First-principles data

GW (G₀W₀@PBE) predicts that ordered Si0.5Sn0.5O2 (P-4m2) has a computed band gap of 2.92 eV.
DFT-LDA gives Fe4Co3Pd (Im-3m) (on the lattice of Fe4Co3Ni) a density of states within about 0.2 eV of the Fermi level of 1.204 states/eV per atom, a spin polarisation near the Fermi level of -74.97 % and a largest spin moment on one atom of 2.588 μB.
DFT-LDA predicts that ordered In0.75Ga0.25N (Pm) (+1.5% biaxial strain in the (001) plane) has an energy relative to the unstrained cell of 4.622 meV/atom and a mean in-plane stress, positive in tension of 3.846 GPa.
DFT (PBE) predicts that Zr2TiN3 (P2/m) has a volume of 11.4 Å³/atom.
r2SCAN+D3(BJ) predicts that InGaSSe (R3m) (+3% uniaxial strain along [11-20]) has a volume of 25.7 Å³/atom.
PBE+D3(BJ) gives HgAsSe3 (C2/m) a density of 6.605 g/cm³, a mean distance to the nearest neighbour of 2.438 Å, a lattice constant a of 6.664 Å, a lattice constant b of 11.51 Å, a lattice constant c of 6.725 Å and a β of the conventional cell of 92.41 °.
WC predicts that FeAsS (P2_1/c) (+6.75% shear strain between [100] and [010]) has an energy relative to the unstrained cell of 27.90 meV/atom and a shear stress of 9.264 GPa.
rev-vdW-DF2 predicts that BaSnO2 (P4mm) has a formation energy of -2.08 eV/atom.
DFT (PBEsol) predicts that GeSi3C4 (P3m1) (+1.5% biaxial strain in the (0001) plane, other dimensions held) has an energy relative to the unstrained cell of 8.357 meV/atom and a mean in-plane stress, positive in tension of 8.153 GPa.
MACE-MPA-0 (machine-learned potential) predicts that corundum V2O3 (+1.2% uniaxial strain along [0001]) (remark: doubtful: it relaxed to a cell whose proportions differ from the given one's by over 8%) has an energy relative to the unstrained cell of 0.798 meV/atom and a uniaxial stress, positive in tension of 2.025 GPa.
DFT (PBE) predicts that ordered Ba0.5Ca0.5ZrO3 (P4/mmm) has a volume of 14.7 Å³/atom.
SevenNet-l3i5 (machine-learned potential) predicts that CoFe (P-6m2) (-1.5% biaxial strain in the (0001) plane) has a volume of 10.8 Å³/atom. In experiments on unstrained CoFe (Pm-3m), the volume is 11.66 Å³/atom (diffraction).